Computed values

μ-Nb6Fe7 (+2% biaxial strain in the (0001) plane, other dimensions held) was studied in PBE, where its average nearest-neighbor distance ⟨d_NN⟩ equals 2.581 Å, its minimum first-shell distance around Fe equals 2.453 Å and its longest Fe–neighbour distance in the first coordination sphere equals 2.955 Å.
PtCu (space group P3m1) (+2.25% biaxial strain in the (0001) plane) was studied in r2SCAN, where its volume equals 14.0 Å³/atom.
Within EAM (force field), TiCu (space group P4/nmm) (-1.5% biaxial strain in the (001) plane) is found to have a volume of 14.7 Å³/atom. As measured, unstrained TiCu (P4/nmm) has a volume of 14.22 Å³/atom (diffraction).
Within PBE+D3(BJ), Ga4TeSeS2 (space group P3m1) (-2% uniaxial strain along [1-100]) is found to have a strain energy of 2.714 meV atom⁻¹ and a stress along the uniaxial loading direction (positive for tension) of -1.697 GPa.